DFT results

wolframite-type NiMoO$_{4}$ (P2/c), substitutional Ca on the Mo site (Ca$_{Mo}$), substituted fraction x = 1/4 by HSE (remark: not the ground state) => calculated max. energy gap near E$_{F}$ 1.486 eV, calculated HOMO-LUMO energy gap ΔE$_{HL}$ 1.486 eV, net μ$_{spin}$ per cell 4 Bohr magnetons, highest spin magnetic moment among all atomic sites 1.046 Bohr magnetons [experiment: undoped NiMoO4 (P2/c): band gap = 1.7 eV (polycrystal, 295 K, optical reflectance edge)]
Mn$_{2}$CoZn(110) surface (P4mm), 8.0 Å thick film by r²SCAN => density of states N(E) averaged over approximately E$_{F}$ ± 0.2 eV 0.776 states/eV per atom, degree of spin polarisation around E$_{F}$ 3.90 %, highest spin magnetic moment among all atomic sites 3.771 Bohr magnetons
Ca$_{2}$AuGa (Fm-3m), neutral Ga interstitial (Ga$_{i}$), cell size N$_{atoms}$ = 32 by r²SCAN => density of states N(E) averaged over approximately E$_{F}$ ± 0.4 eV 0.523 states/eV per atom
Y$_{8}$Ge$_{5}$Te (I-4), substitutional Ni on the Ge site (Ni$_{Ge}$) (site 1 of 2), substituted fraction x = 1/10 by SevenNet-l3i5 (machine-learned potential) => ΔE$_{sub}$ 1.7 eV
Ga5N3Se2S (Pmm2) by optB88-vdW => calculated band gap E$_{g}$ 0.0 eV
KTiPSe$_{5}$ (P-1) by r²SCAN => calculated max. energy gap near E$_{F}$ 1.119 eV, calculated HOMO-LUMO energy gap ΔE$_{HL}$ 1.119 eV
HfRhNi$_{2}$ (P4/mmm), neutral vacant Rh site (Va$_{Rh}$), cell size N$_{atoms}$ = 32 by r²SCAN => mean outward NN displacement Δr around the defect -0.015 angstrom, maximum host-atom displacement 0.068 angstrom
TiMnO$_{4}$(001) surface (P2/c), 9.7 Å thick film by GGA-PBEsol (remark: not the ground state) => total magnetic moment per atom 0.5 Bohr magnetons per atom
CsGaBiH (P3m1) by HISS => calculated direct band gap 0.584 eV, direction-averaged hole mass m$_{h}$ (harmonic mean) 0.077 m_e
LaRuPd2Al4 (R-3m), neutral Al-on-La antisite, 32-atom cell, from the pure elements by r²SCAN => formation energy 3.3 eV
SiSn (Pmna), substitutional Al on the Sn site (Al$_{Sn}$), substituted fraction x = 1/16 by SevenNet-l3i5 (machine-learned potential) => ΔE$_{sub}$ 0.0 eV
Ti$_{3}$RuZn$_{2}$ (P4/mmm) by MACE-MPA-0 (machine-learned potential) => polycrystalline shear modulus in the Voigt-Reuss-Hill approximation 63.93 GPa, aggregate Young's modulus Y (VRH) 165.5 GPa, elastic tensor component C$_{11}$ 200.7 GPa, elastic tensor component C$_{12}$ 118.2 GPa, elastic tensor component C$_{13}$ 100.9 GPa, elastic tensor component C$_{33}$ 174.4 GPa
Rb2ReCl6 (Fm-3m), (111) surface, 5.7 Å film by HSEsol (remark: not the ground state) => total magnetic moment per atom 0.3 Bohr magnetons per atom
Sn$_{4}$SeTe$_{3}$ (Cmmm) by HSE => calculated HOMO-LUMO energy gap ΔE$_{HL}$ 0.034 eV
ZrNbMo$_{2}$Cr$_{4}$C$_{4}$ (I4mm) by GGA-PBEsol => longitudinal wave velocity of the polycrystalline aggregate 7.908 km/s, isotropic aggregate V$_{S}$ 4.484 km/s, θ$_{D}$ from the mean sound velocity 662.0 K
Zn3V2O8 (Cmce), Ir substituting for Zn (site 2 of 2), 1 in 6 by r²SCAN => a-axis length 6.063 angstrom, unit-cell parameter b 11.54 angstrom, cell length c 8.257 angstrom, average distance from the dopant site to its 6 nearest neighbors 2.042 angstrom, change in cell volume per atom 0.335 %
La2Au3GaAl4 (C222), Y substituting for La, 1 in 6 by HSE => density of states N(E) averaged over approximately E$_{F}$ ± 0.4 eV 0.355 states/eV per atom
Sc$_{4}$FeBi(001) surface (C2/c), 5.2 Å thick film by r2SCAN+SOC => density of states N(E) averaged over approximately E$_{F}$ ± 0.2 eV 0.690 states/eV per atom
UBC (Cmcm) by r²SCAN => a-axis length 3.621 angstrom, unit-cell parameter b 11.91 angstrom, cell length c 3.287 angstrom [experiment: a = 3.59, b = 11.978, c = 3.347 Å (X-ray diffraction, on the paper's own axes)]
Sr2Ag2In, (101) film, about 9 Å thick (on the ordered crystal's own axes), with Na for the outermost Sr by GGA-PBEsol (remark: doubtful) => density of states N(E) averaged over approximately E$_{F}$ ± 0.2 eV 0.664 states/eV per atom
CsMnCl$_{3}$ (Pm-3m), neutral vacant Mn site (Va$_{Mn}$), cell size N$_{atoms}$ = 40 by PBEsol+DMFT => largest screened d-shell local moment in the paramagnetic phase 4.841 Bohr magnetons, max. instantaneous d moment 4.856 Bohr magnetons
Rh$_{2}$Si (Pnma), substitutional Al on the Si site (Al$_{Si}$), substituted fraction x = 1/8 by r²SCAN => a-axis length 5.389 angstrom, unit-cell parameter b 3.943 angstrom, cell length c 7.432 angstrom, average distance from the dopant site to its 10 nearest neighbors 2.607 angstrom, change in cell volume per atom 0.147 %
Ba$_{2}$TiSnO$_{6}$ (Fm-3m), substitutional S on the O site (S$_{O}$), substituted fraction x = 1/24 by GGA-PBEsol => calculated max. energy gap near E$_{F}$ 2.352 eV, calculated HOMO-LUMO energy gap ΔE$_{HL}$ 2.352 eV
TiAl$_{7}$ (C2/m), neutral vacant Al site (Va$_{Al}$) (site 2 of 4), cell size N$_{atoms}$ = 32 by GGA-PBEsol => density of states N(E) averaged over approximately E$_{F}$ ± 0.4 eV 0.518 states/eV per atom
Zr$_{2}$MoGe$_{6}$(001) surface (C222), 6.9 Å thick film by r²SCAN => surface energy σ 1.5 J/m²
Mg$_{4}$Au$_{3}$Cu (R-3m) by HSE => calculated band gap E$_{g}$ 0.0 eV
CsNa$_{2}$H$_{3}$(010) surface (Immm), 9.5 Å thick film by HSE => slab thickness d between the centres of the outermost atoms 7.226 angstrom, minimum distance between any two atoms 2.167 angstrom
NiAu$_{2}$In (P4/mmm), neutral vacant Ni site (Va$_{Ni}$), cell size N$_{atoms}$ = 32 by r²SCAN => density of states N(E) averaged over approximately E$_{F}$ ± 0.4 eV 0.435 states/eV per atom
Sc$_{5}$Co$_{2}$Au (Fmmm), substitutional Cu on the Au site (Cu$_{Au}$), substituted fraction x = 1/4 by r²SCAN => density of states N(E) averaged over approximately E$_{F}$ ± 0.4 eV 0.971 states/eV per atom
TlSbSe$_{2}$ (P1), substitutional As on the Se site (As$_{Se}$) (site 2 of 4), substituted fraction x = 1/24 by GGA-PBEsol (remark: doubtful) => ΔE$_{sub}$ 1.5 eV
GdScSb (P4/nmm) by MACE-MPA-0 (machine-learned potential) => polycrystalline shear modulus in the Voigt-Reuss-Hill approximation 32.44 GPa, aggregate Young's modulus Y (VRH) 84.13 GPa, elastic tensor component C$_{11}$ 105.5 GPa, elastic tensor component C$_{12}$ 60.05 GPa, elastic tensor component C$_{13}$ 41.08 GPa, elastic tensor component C$_{33}$ 124.6 GPa
MgScAu$_{2}$ (P6$_{3}$/mmc), neutral vacant Au site (Va$_{Au}$), cell size N$_{atoms}$ = 32 by v2-sregTM => density of states N(E) averaged over approximately E$_{F}$ ± 0.4 eV 0.581 states/eV per atom